{"compound": "ZrIn6", "space_group": "Fm-3m", "system": "Ag substituting for In, 1 in 24", "method": "HSE06", "density of states N(E) averaged over approximately EF ± 0.4 eV [states/eV per atom]": 0.443}
{"compound": "Sr2Mn2O5", "space_group": "Pbam", "method": "PBEsol", "remark": "not the ground state", "density of states N(E) averaged over approximately EF ± 0.4 eV [states/eV per atom]": 0.091, "spin polarisation of the electronic states near the Fermi level [%]": 43.42, "maximum spin magnetic moment on a single atom [Bohr magnetons]": 3.191, "expt.": "ordered moment 3.44 μB (for Mn, at 20 K, by neutron diffraction, on a powder)"}
{"compound": "NbRh7", "space_group": "Fm-3m", "system": "neutral Nb-on-Rh antisite defect (Nb_Rh) (next to 12 Rh), 32-atom cell, Nb-rich", "method": "r2SCAN+rVV10+SOC", "formation energy [eV]": -2.34}
{"compound": "D03 Cu3Al", "system": "bismuth-for-aluminum substitution, 1 in every 8 substituted", "method": "SCAN+rVV10", "density of states N(E) averaged over approximately EF ± 0.4 eV [states/eV per atom]": 0.268}
{"compound": "OsTeSe", "space_group": "P2/m", "method": "PBEsol", "calculated bandgap energy [eV]": 0.00}
{"compound": "HfNb5Mn4Ru2", "space_group": "Imm2", "system": "middle pair", "method": "BEEF-vdW", "remark": "doubtful: it includes the strain energy of another functional's geometry", "defect pairing energy (negative when pairing is favourable) [eV]": -0.237}
{"compound": "GaAl2PSb2", "space_group": "Cm", "system": "(010) surface, 8.4 Å film", "method": "PBEsol", "VBM depth below vacuum [eV]": 5.03}
{"compound": "Rb2KAs", "space_group": "Cmcm", "method": "HSE06", "a [Å]": 5.905, "lattice constant c [Å]": 10.89, "crystal density [g/cm3]": 2.877, "average nearest-neighbor distance ⟨dNN⟩ [Å]": 3.513, "average distance d_avg from As to the 11 nearest atoms [Å]": 3.698}
{"compound": "Ag3Cd2BiO6", "space_group": "C2/m", "system": "As on the O site (As_O) (site 2 of 2), 1 in 18", "method": "LDA", "remark": "doubtful: the average over energy may be far from the value at the Fermi level itself, and can even change the other way", "density of states N(E) averaged over approximately EF ± 0.4 eV [states/eV per atom]": 0.189}
{"compound": "TiGa(001) slab", "space_group": "I41/amd", "system": "9.6 Å film", "method": "r²SCAN", "surface energy γ [J/m²]": 1.50}
{"compound": "pyrite-type SiN2", "system": "Au on the Si site (Au_Si), 1 in 8", "method": "PBEsol", "calculated widest band gap in the vicinity of the Fermi level [eV]": 2.193, "calculated occupied-unoccupied gap [eV]": 0.000}
{"compound": "Zr4AsSe3S2", "space_group": "C2/m", "method": "r²SCAN", "calculated bandgap energy [eV]": 0.00}
{"compound": "ordered Ba1.5Ca1.5Mg", "space_group": "C2/m", "method": "HSE06", "density of states N(E) averaged over approximately EF ± 0.4 eV [states/eV per atom]": 0.905}
{"compound": "YScCu2Te4", "space_group": "P2/m", "system": "Ti on the Y site (Ti_Y), 1 in 4", "method": "HSE06", "calculated widest band gap in the vicinity of the Fermi level [eV]": 0.785, "calculated occupied-unoccupied gap [eV]": 0.785, "net spin magnetization integrated over the cell [Bohr magnetons]": 1, "maximum spin magnetic moment on a single atom [Bohr magnetons]": 1.018}
{"compound": "CaGa2O4", "space_group": "Fd-3m", "method": "r²SCAN", "a [Å]": 8.688}
{"compound": "InSb", "system": "slab model of the (110) surface, about 8 Å thick, with P for the outermost Sb", "method": "PBEsol", "work function [eV]": 4.79}
{"compound": "Sr6ZnBi2(10-10) slab", "space_group": "P-62m", "system": "22.9 Å film", "method": "r²SCAN", "remark": "doubtful", "density of states N(E) averaged over approximately EF ± 0.2 eV [states/eV per atom]": 0.468}
{"compound": "Cu2SiS3", "space_group": "Imm2", "method": "PET-OMat-S+D3(BJ) (machine-learned potential)", "VRH shear modulus G [GPa]": 34.60, "polycrystalline Young's modulus (Hill) [GPa]": 92.19, "Voigt-Reuss-Hill Poisson ratio ν_VRH": 0.332, "polycrystalline longitudinal elastic wave velocity vl [km s⁻¹]": 5.817, "transverse acoustic velocity vT in polycrystalline form [km s⁻¹]": 2.916, "Debye temperature ΘD from the average sound velocity [K]": 378.0}
{"compound": "scheelite-type BaMoO4", "space_group": "I41/a", "system": "Ru on the Mo site (Ru_Mo), 1 in 8", "method": "HSE06", "calculated occupied-unoccupied gap [eV]": 2.551, "net spin magnetization integrated over the cell [Bohr magnetons]": 2, "maximum spin magnetic moment on a single atom [Bohr magnetons]": 0.949}
{"compound": "NaFeP(100) slab", "space_group": "P4/nmm", "system": "11.3 Å film", "method": "PET-OMat-S (machine-learned potential)", "surface energy γ [J/m²]": 1.06}
{"compound": "TeSe2", "space_group": "C2/m", "system": "freestanding sheet, 2 layers", "method": "evGW0@r2SCAN", "calculated smallest direct gap [eV]": 2.385}
{"compound": "FeAl5(001) slab", "space_group": "Pmma", "system": "20.8 Å film", "method": "r2SCAN+rVV10", "surface energy γ [J/m²]": 1.51}
{"compound": "YTlSSe", "space_group": "P63mc", "system": "(11-20) surface, 6.0 Å film", "method": "HISS", "remark": "doubtful: it includes the strain energy of another functional's geometry", "surface energy γ [J/m²]": 0.66}
{"compound": "V8CdIr7", "space_group": "C2/m", "system": "far pair", "method": "TM", "remark": "doubtful: it includes the strain energy of another functional's geometry", "defect pairing energy (negative when pairing is favourable) [eV]": 0.235}